Simulation summary

stannite Cu2CdSnSe4 (I-42m, No. 121) by PBE+D3(BJ) → volume 25 Å³/atom; vs expt.: volume = 24.26 Å³/atom (diffraction)
zinc-blende ZnTe, +0.8% biaxial strain in the (001) plane by PBEsol → density 5.696 g/cm³, mean distance to the nearest neighbour 2.634 Å, shortest distance from Zn to its first shell of neighbours 2.634 Å, longest distance from Zn to its first shell of neighbours 2.634 Å, strain normal to the (001) plane -0.904 %; vs expt.: unstrained ZnTe (sphalerite, F-43m): density = 5645 kg/m³, or 5.645 g/cm³
CoPdNi2 (C2/m, No. 12) by PBE → density of states within about 0.2 eV of the Fermi level 1.265 states/eV per atom, mean Fermi velocity 2.528 10⁵ m/s, spin polarisation near the Fermi level -76.15 %, largest spin moment on one atom 1.831 μB
Ga2AlSb3 (P3m1, No. 156) by r²SCAN → volume 29 Å³/atom
InGaPAs (Pm, No. 6), -3% biaxial strain in the (100) plane by r²SCAN → energy relative to the unstrained cell 22.52 meV/atom, mean in-plane stress, positive in tension -5.180 GPa
CdAuSb (P4/nmm), at 4 GPa by LDA → change in volume -4.676 %
Sb2Ga2PAs3 (R3m, No. 160) by SevenNet-0 (machine-learned potential) → lowest optical phonon at the zone centre (negative if imaginary) -25.61 cm⁻¹
Ag9InSnBi (P3m1, No. 156), +1% biaxial strain in the (0001) plane by PBE → lattice constant a 6.141 Å, lattice constant c 7.370 Å, density 9.750 g/cm³, mean distance to the nearest neighbour 2.983 Å, shortest distance from Sn to its first shell of neighbours 2.988 Å, longest distance from Sn to its first shell of neighbours 3.072 Å
WC-type MoP, +1% biaxial strain in the (0001) plane by PBE → density of states within about 0.2 eV of the Fermi level 0.443 states/eV per atom, mean Fermi velocity 5.609 10⁵ m/s, energy relative to the unstrained cell 3.166 meV/atom, mean in-plane stress, positive in tension 3.558 GPa
Ta5NbN3 (Cm, No. 8), +2% biaxial strain in the (001) plane by LDA → density of states within about 0.2 eV of the Fermi level 0.366 states/eV per atom, energy relative to the unstrained cell 15.02 meV/atom, mean in-plane stress, positive in tension 9.308 GPa
MoB2 (P63/mmc, No. 194), +2.25% uniaxial strain along [1-100] by r²SCAN → density of states within about 0.4 eV of the Fermi level 0.271 states/eV per atom, energy relative to the unstrained cell 7.475 meV/atom, uniaxial stress, positive in tension 11.52 GPa
NbGa2 (P6/mmm, No. 191) by optB86b-vdW → lowest optical phonon at the zone centre (negative if imaginary) 76.67 cm⁻¹